Calculated properties

Pb3Co2Mn (Cmmm), at the lattice parameters of MnCo2Sn3 | HSE06 hybrid DFT (remark: doubtful: it relaxed to a cell whose proportions differ from the given one's by over 8%) | calculated Eg: 0.0 eV
Ag3TaSe4 (P-43m) | r2SCAN0 | calculated Eg: 3.4 eV
GaIn3Te2SeS (Cm) | r2SCAN+D3(BJ) | a: 17.91 Å | length of lattice vector b: 4.061 Å | lattice constant c: 7.021 Å | mass per unit volume: 5.158 g cm⁻³ | average nearest-neighbor distance ⟨dNN⟩: 2.595 Å | lattice parameter β (conventional cell): 100.2 °
WSnCaO6 (P312) | DFT (PBEsol) (remark: doubtful) | directionally averaged hole effective mass (harmonic mean): 4.000 m0
NiLaAs (I41md), at the lattice parameters of LaPtAs | HSE06 hybrid DFT (remark: without LO-TO splitting) | highest optical phonon frequency at Γ: 189 cm-1
ZrCuIn (F-43m) | DFT-LDA | isotropic Poisson ratio (VRH): 0.276 | aggregate compressional wave velocity VP: 5.115 km/s | transverse elastic wave velocity in the polycrystal: 2.846 km/s | elastic-constant Debye temperature TD: 354.9 K
Pd3AgNb8 (C2/m) | DFT (PBEsol) | calculated Eg: 0.0 eV
NiPtSi (P3m1) | HSEsol | calculated Eg: 0.0 eV; vs measured: NiPtSi (P-62m): band gap = 0 eV (metallic, no gap)